{"compound": "Bi4Sb2Se6Te3", "system": "atomically thin sheet", "method": "PBEsol", "remark": "doubtful: it includes the strain energy of another functional's geometry", "enthalpy of formation [eV per atom]": -0.2}
{"compound": "(0001)-oriented D019 WIr3 surface", "system": "slab thickness = 6.6 Å", "method": "PBEsol", "E_surf [J/m2]": 2.9}
{"compound": "ScCl3", "space_group": "#148", "system": "atomically thin sheet, 2 monolayers", "method": "LDA", "directionally averaged hole effective mass (harmonic mean) [m_0]": 0.831}
{"compound": "Ga3Al2N5", "space_group": "Cm", "system": "Cd substituting for Al (site 1 of 2), 1 in 6", "method": "PBEsol", "substitution energy [eV]": 5.7}
{"compound": "CdZn2Te3", "space_group": "#186", "system": "aluminum at the zinc position (site 1 of 2), sublattice concentration 1/12", "method": "PBEsol", "remark": "doubtful", "substitution energy [eV]": 0.9}
{"compound": "(001)-oriented Ta2NbC3 surface", "space_group": "#139", "system": "slab thickness = 6.7 Å", "method": "PET-OMAD-S (machine-learned potential)", "E_surf [J/m2]": 1.6}
{"compound": "IrAl", "space_group": "#156", "system": "neutral aluminum vacancy defect (site 3 of 4), Ir-rich chemical potentials, 32 atoms per supercell, biaxial ε_∥ = -3% in (0001)", "method": "BLYP", "remark": "doubtful: it includes the strain energy of another functional's geometry", "defect formation enthalpy ΔH_f [eV]": -0.3}
{"compound": "La2O3", "space_group": "P-3m1", "system": "neutral La interstitial, under -1% of biaxial strain in the (0001) plane, 30-atom cell", "method": "PBE", "remark": "doubtful: the moment doesn't fit the electron count, so bands are partly filled on this k-mesh", "total spin moment m_s of the cell [Bohr magnetons]": 0.625, "max. atomic spin moment m_s [Bohr magnetons]": 0.150}
{"compound": "ordered Ga0.75Al0.25P0.5As0.5", "space_group": "#8", "method": "HSE06@PBE", "theoretical band gap [eV]": 1.9}
{"compound": "spinel Ni2GeO4", "system": "gallium at the germanium position, sublattice concentration 1/4", "method": "PBEsol", "total spin moment m_s of the cell [Bohr magnetons]": 15, "max. atomic spin moment m_s [Bohr magnetons]": 1.489}
{"compound": "Nb2Se3", "space_group": "#2", "system": "neutral native selenium interstitial, supercell size: 30 atoms, chemical potential limit: Se-rich", "method": "r²SCAN", "remark": "doubtful: it includes the strain energy of another functional's geometry", "defect formation enthalpy ΔH_f [eV]": 3.1}
{"compound": "monoclinic InGaO3", "space_group": "#12", "method": "SevenNet-0 (machine-learned potential)", "cell volume per atom [A^3/atom]": 13, "experiment": "InGaO3 (P63/mmc): volume = 11.42 Å³/atom (diffraction)"}
{"compound": "(010)-oriented Mg2ZnSi3N6 surface", "space_group": "#8", "system": "slab thickness = 13.8 Å", "method": "PBE", "nearest-neighbor distance averaged over all atoms [angstrom]": 1.779, "separation of the film's two opposite outermost atomic planes [angstrom]": 13.14, "shortest interatomic distance [angstrom]": 1.639}
{"compound": "NbWSSe3", "space_group": "#156", "system": "vanadium at the tungsten position, sublattice concentration 1/4", "method": "PBE+D3(BJ)", "remark": "doubtful", "density of states within about 0.4 eV of the Fermi energy [states/eV per atom]": 0.531}
{"compound": "PdTe2", "space_group": "#205", "method": "MACE-MPA-0 (machine-learned potential)", "enthalpy of formation [eV per atom]": -0.3, "experiment": "PdTe2 (P-3m1): formation enthalpy = -75.75 kJ/mol (298.15 K, solution calorimetry)"}
{"compound": "Ru3PtO8", "space_group": "#65", "method": "LDA", "remark": "doubtful: the average over energy may be far from the value at the Fermi level itself, and can even change the other way", "density of states within about 0.4 eV of the Fermi energy [states/eV per atom]": 0.511}
{"compound": "GaAsP2Se6", "space_group": "#146", "system": "atomically thin sheet, layer number N = 1", "method": "PBE+rVV10L", "ionization energy [eV]": 5.2}
{"compound": "δ-WN", "space_group": "P-6m2", "method": "PBEsol", "density of states within about 0.2 eV of the Fermi energy [states/eV per atom]": 0.524, "mean Fermi velocity ⟨v_F⟩ [10⁵ m/s]": 6.976}
{"compound": "ordered ZnSe0.75S0.25", "space_group": "#221", "method": "PET-OMat-S (machine-learned potential)", "cell volume per atom [A^3/atom]": 19}
{"compound": "trigonal Te", "space_group": "P3121", "system": "(0001) surface, 17.9 Å film", "method": "LDA", "remark": "doubtful", "EA [eV]": 5.3, "experiment": "Te (hexagonal, P3121): electron affinity = 4.44 eV"}
{"compound": "GeSiO4", "space_group": "P-421m", "system": "(100) surface, 4.3 Å film", "method": "PBEsol", "theoretical minimum vertical band gap [eV]": 3.200}
{"compound": "tetragonal WSi2", "space_group": "#139", "system": "vanadium at the tungsten position, doped at 1 in 9, biaxially strained by -1.2% in the (001) plane", "method": "PBEsol", "density of states within about 0.4 eV of the Fermi energy [states/eV per atom]": 0.176}
{"compound": "(110)-oriented MnCoNi2 surface", "space_group": "#47", "system": "slab thickness = 7.9 Å", "method": "LDA", "remark": "not the ground state", "E_surf [J/m2]": 2.6}
{"compound": "(0001)-oriented corundum-type Ga2O3 surface", "system": "slab thickness = 4.5 Å", "method": "PBE", "EA [eV]": 3.8, "experiment": "Ga2O3 (C2/m): electron affinity = 4 eV (approximate)"}
{"compound": "CdPdO2", "space_group": "#53", "method": "HSEsol", "theoretical band gap [eV]": 2.2}
{"compound": "Ga3As2Sb", "space_group": "P3m1", "system": "Si substituting for As (site 1 of 2), 1 in 8", "method": "r²SCAN", "a-axis lattice constant [angstrom]": 4.097, "lattice parameter c [angstrom]": 10.14, "avg. dopant–NN distance (4 neighbors) [angstrom]": 2.397, "ΔV_atom/V_atom [%]": -0.939}
{"compound": "Pd2Au3Cu2Si3", "space_group": "#10", "method": "PET-OMat-S (machine-learned potential)", "enthalpy of formation [eV per atom]": -0.1}
{"compound": "gamma-GaSe", "space_group": "R3m", "system": "sheet, 2 layers", "method": "PBE+D3(BJ)", "cleavage energy E_cl [J/m2]": 0.3}
{"compound": "YBr", "space_group": "#164", "system": "atomically thin sheet, layer number N = 1", "method": "rVV10", "enthalpy of formation [eV per atom]": -1.3}
{"compound": "GaVSe4", "space_group": "#82", "method": "PBEsol", "a-axis lattice constant [angstrom]": 5.439, "lattice parameter c [angstrom]": 10.18}
{"compound": "(11-20)-oriented SnGe2Se2Te surface", "space_group": "#156", "system": "slab thickness = 6.2 Å", "method": "HSEsol", "theoretical minimum vertical band gap [eV]": 1.308}
{"compound": "HfO2", "system": "slab model of the (001) surface, ≈8 Å thick, Hf → W substitution at the outermost Hf sites", "method": "HSE06@PBE", "theoretical minimum vertical band gap [eV]": 1.556}